First-principles data

Compound	Space group	System	expt.	Method	Remark	Result
Na3NpO4	Fmmm	-	-	SevenNet-l3i5 (machine-learned potential)	-	polycrystalline shear modulus in the Voigt-Reuss-Hill approximation 39.96 GPa; Hill Young's modulus EH 98.96 GPa; Poisson's ratio (Hill) 0.238; vL (polycrystal) 4.525 km s⁻¹; S-wave velocity of the polycrystalline material 2.652 km s⁻¹; Debye temperature derived from elastic moduli 367.5 K
ordered Hg₀.₅Zn₀.₅Se₀.₇₅Te₀.₂₅	#5	-	-	PET-OMAD-S (machine-learned potential)	-	polycrystalline shear modulus in the Voigt-Reuss-Hill approximation 18.85 GPa; Hill Young's modulus EH 50.51 GPa; Poisson's ratio (Hill) 0.340; vL (polycrystal) 3.335 km s⁻¹; S-wave velocity of the polycrystalline material 1.643 km s⁻¹; Debye temperature derived from elastic moduli 183.9 K
F₅FeRb₂	#123	+3% [001] uniaxial strain, lateral dimensions fixed	unstrained F5FeRb2 (Pnma): ordered moment = 3.5 μB (for Fe, extrapolated to 0 K)	LDA+U	-	maximum local spin moment 4.292 μB
C₄H₄O₂	#4	under 2 GPa	C4H4O2 (P21) at ambient pressure: volume = 10.86 Å³/atom (298 K, diffraction)	r2SCAN+D3(BJ)	-	mean atomic volume 8.6 A^3/atom
CaIn₂O₄	#139	-	-	GGA-PBEsol	-	heat of formation -1.90 eV atom⁻¹
Al₅Ni₃	#12	-	-	GGA-PBEsol	-	heat of formation -0.43 eV atom⁻¹
Fr₂I₃K	#164	P3̄m1-type order, 17% pairs of dissimilar atoms	-	PET-MAD-S 1.6+D3(BJ) (machine-learned potential)	-	total energy minus that of the P3̄m1 configuration in which 33% of pairs are unlike -1.039 meV per atom
BGaN₂	#115	-	-	HSE	-	calculated Eg (direct) 4.913 eV
Cr4Mo3	C2/m	+2.25% biaxial strain in the (001) plane	-	r²SCAN	-	D(E) averaged from about 0.2 eV below to about 0.2 eV above EF 0.707 states/eV per atom; E(ε) − E(0) 18.88 meV per atom; average in-plane stress (tensile positive) 9.846 GPa
CsRbK4Cl6	C2/m	on the lattice of CsRbK4Br6	-	BEEF-vdW	-	calculated Eg 4.59 eV
Ag₈In₃Sn	#160	-	-	GGA-PBEsol	without LO-TO splitting	top zone-centre optical mode 248 cm^-1
Sn₂TaTi₃	#164	-	-	r²SCAN	-	D(E) averaged from about 0.2 eV below to about 0.2 eV above EF 0.695 states/eV per atom; polycrystalline shear modulus in the Voigt-Reuss-Hill approximation 55.88 GPa; Hill Young's modulus EH 147.4 GPa; C11 216.3 GPa; C12 110.1 GPa; C13 83.68 GPa
CdKO₂Rb	#107	(001)-plane biaxial strain: +1.5%	-	HSE	-	mean atomic volume 24.1 A^3/atom
Cu₇InPt	#44	-	-	GGA-PBEsol	-	mean atomic volume 12.9 A^3/atom
ordered In₀.₅Ga₀.₅S₀.₅Se₀.₅	#186	-	-	r2SCAN+D3(BJ)	-	mean atomic volume 25.4 A^3/atom
BrH₃LiN	#4	-	-	HSE06+D3	-	calculated Eg 5.84 eV
hexagonal F₆MnRb₂	-	spin-polarized, FM	-	LDA+U	-	maximum local spin moment 2.877 μB
Cr₂Ti₃	#166	-	-	MACE-MPA-0 (machine-learned potential)	without LO-TO splitting	top zone-centre optical mode 248 cm^-1
As₄GeS₈	#216	under 3 GPa	-	rSCAN	-	median optical transition energy 3.894 eV
CMoNTi	#160	-	-	r²SCAN	-	mass density 7.024 g cm⁻³; mean nearest-neighbor separation 2.124 Å; lattice parameter a 3.036 Å; unit cell dimension c 15.09 Å; avg. NN distance at the Mo site (6 neighbors) 2.187 Å
FeIS₂	#12	(001)-plane biaxial strain: +1.5%	-	GGA-PBEsol	-	lattice parameter a 6.104 Å; lattice parameter b 3.529 Å; unit cell dimension c 7.634 Å; mass density 5.177 g cm⁻³; mean nearest-neighbor separation 2.372 Å; minimum distance from Fe to its nearest neighbors 2.276 Å
Co₂Pt₂Rh	#12	-	-	MACE-MPA-0 (machine-learned potential)	-	heat of formation -0.04 eV atom⁻¹
CaO₄Y₂	#227	-	-	sX-LDA	-	calculated Eg (direct) 5.572 eV
C₃W₄	#166	using the V₄C₃ cell parameters	-	r²SCAN	-	D(E) averaged from about 0.2 eV below to about 0.2 eV above EF 0.391 states/eV per atom; polycrystalline shear modulus in the Voigt-Reuss-Hill approximation 242.9 GPa; Hill Young's modulus EH 648.4 GPa; C11 955.4 GPa; C12 420.8 GPa; C13 553.5 GPa
PtTe	#166	-	volume = 22.65 Å³/atom (diffraction)	rev-vdW-DF2	-	mean atomic volume 23.2 A^3/atom
SnGe4SSe4	R3m	-	-	rev-vdW-DF2	-	calculated Eg (direct) 0.370 eV
ReS₆W₂	#8	-	-	vdW-DF2	doubtful: it includes the strain energy of another functional's geometry	heat of formation -0.60 eV atom⁻¹
SeSnTe	#24	using the GeSeTe cell parameters	-	HSE	-	calculated Eg (direct) 1.653 eV
C₁₂H₈AgN₅O₃	#5	-	volume = 11.46 Å³/atom (293 K, diffraction)	CHGNet 0.3.0+D3(BJ) (machine-learned potential)	-	mean atomic volume 10.8 A^3/atom
NbSeTe₃W	#156	strained +2.25% in shear between [11̄00] and [112̄0]	-	LDA	-	calculated Eg 0.00 eV
AgCuS	Cmcm	-3% biaxial strain in the (001) plane	-	PBEsol+D3	doubtful: it relaxed to a cell whose proportions differ from the given one's by over 8%; without LO-TO splitting	top zone-centre optical mode 402 cm^-1
ilmenite-type O₃SiZn	-	+2% equibiaxial strain in (101̄0), other strain components zero	-	SG4	-	electron band mass 0.33 m_e